* Hf$_3$GeO$_8$ in I$\bar{4}$2m, no. 121, Lu incorporated on the Hf sublattice (LuHf) (8-fold site), 1 in 12: HSE12s calculated widest gap near the Fermi level 6.336 eV, calculated gap between filled and empty levels 0.000 eV, net spin moment of the cell 1 μB, largest spin moment on one atom 0.149 μB
* Ga7Te10 in R32: PBEsol0 calculated widest gap near the Fermi level 2.218 eV, calculated gap between filled and empty levels 2.218 eV
* GaTlO$_2$ in C2/m, no. 12: DFT (r2SCAN) calculated widest gap near the Fermi level 2.079 eV, calculated gap between filled and empty levels 2.079 eV
* ScVO4 in Cmcm, Nb substituting for V, 1 in 6: GW (G0W0@PBEsol) calculated widest gap near the Fermi level 5.481 eV, calculated gap between filled and empty levels 5.481 eV [experiment: undoped ScVO4 (I41/amd): optical gap = 3.49 eV (77 K, lowest band of the luminescence excitation spectrum)]